First-principles data

## perovskite MgKF₃
PBEsol results
remark: of the electrons alone, at long wavelengths
optical index n: 1.46
n_max − n_min: 0.000
experiment: refractive index 1.404 (powder, at 589 nm, grain immersion)

## RuSe2 [Pa-3]
optB86b-vdW results
formation energy: -0.44 eV per atom
experiment: formation enthalpy -160 kJ/mol (at 298 K, from decomposition pressures)

## Ni2TiAl [Fm-3m]
vdW-DF3-opt2 results
spin moment per Ni atom: 0.00 μ_B

## Pt₃Ho [Pm3̄m, No. 221]
PET-OMat (a learned potential that was trained on PBE), at its own relaxed structure and not DFT's results
formation energy: -1.04 eV per atom

## CaC2-type CeC₂
BEEF-vdW results
formation energy: -0.22 eV per atom
experiment: formation enthalpy -97.069 kJ/mol (298 K)

## Cu3Mg(OH)6Cl2 [P-3m1]
BLYP results
formation energy: -1.06 eV per atom

## B3 BeTe, structure relaxed at the r²SCAN level
CAM-B3LYP results
calculated E_gap: 5.44 eV
experiment: band gap 2.7 eV (zincblende)

## hcp Cd [P6₃/mmc, No. 194]
RPBE results
elastic modulus C33: 29.8 GPa
elastic modulus C44: 7.7 GPa
elastic modulus C66: 9.5 GPa
experiment: C33 50.9 GPa (hexagonal, single crystal, 298 K), C44 20.4 GPa (hcp, single crystal), C66 36.5 GPa (hexagonal, single crystal)

## C15 Al₂Ce
AM05 results
a: 7.867 angstrom
experiment: a = 8.04 Å (C15 (Cu2Mg type))

## rock-salt LiF
vdW-DF3-opt2 results
formation energy: -3.10 eV per atom
experiment: formation enthalpy -611.7 kJ/mol (298 K)

## MoSi2-type CuHf₂
r2SCAN-L results
average volume per atom: 18.7 Å³/atom
experiment: volume 18.64 Å³/atom (diffraction)

## AuHf [P4/nmm, No. 129]
LDA results
a: 3.436 angstrom
length of lattice vector c: 6.211 angstrom
experiment: a = 3.46 Å (TiCu type (B11))

## monoclinic ZnAs₂, structure relaxed at the r²SCAN level
HSE06 with spin-orbit coupling results
calculated Eg^dir: 0.90 eV
experiment: band gap 1.05 eV (monoclinic, exciton optical spectroscopy)

## Gd₂Ba₃P₄S₁₆ [Pbcn, No. 60]
r2SCANh results
remark: in its own antiferromagnetic order
magnetization M: 0.00 μB/atom

## Ag₂GeS₃ [Cmc2₁, No. 36]
r2SCAN-L results
average volume per atom: 22.6 Å³/atom
experiment: volume 22.06 Å³/atom (diffraction)

## La₂O₂Te [I4/mmm, No. 139]
PBE results
length of lattice vector c: 13.208 angstrom
experiment: a = 4.119, c = 13.085 Å (powder X-ray diffraction)

## sylvanite AuAgTe₄
vdW-DF2 results
remark: without LO-TO splitting
top zone-centre optical mode: 139 1/cm
experiment: highest zone-centre phonon 158 cm⁻¹ (300 K, polarized Raman)

## CsCl-type IrY
optB86b-vdW results
formation energy: -0.83 eV per atom
experiment: formation enthalpy -132 kJ/mol (powder, direct synthesis calorimetry at 1473 K)

## KSbSe2 [P-1], on the r2SCAN+rVV10 structure
B3LYP results
calculated E_gap: 2.50 eV

## wolframite-type WMgO₄ [P2/c, No. 13]
PBEsol results
formation energy: -2.49 eV per atom
experiment: formation enthalpy -345.2 kcal/mol (298 K)

## zinc-blende GaN [F4̄3m, No. 216]
LDA results
remark: without LO-TO splitting
top zone-centre optical mode: 553 1/cm
experiment: highest zone-centre phonon 552 cm⁻¹

## antiferroelectric KCN
BLYP results
remark: from a calculation that gave no moduli; in the model cell's axes, which needn't be the real crystal's
elastic modulus C11: 24.0 GPa
elastic modulus C12: 4.4 GPa
elastic modulus C13: 14.0 GPa
elastic modulus C33: 34.1 GPa
elastic modulus C44: 0.4 GPa
elastic modulus C66: 5.0 GPa

## SnGa₄S₇ [Pc, No. 7]
B3LYP results
formation energy: -0.77 eV per atom

## ordered chalcopyrite SnZnP₂
r2SCAN results
average volume per atom: 22.6 Å³/atom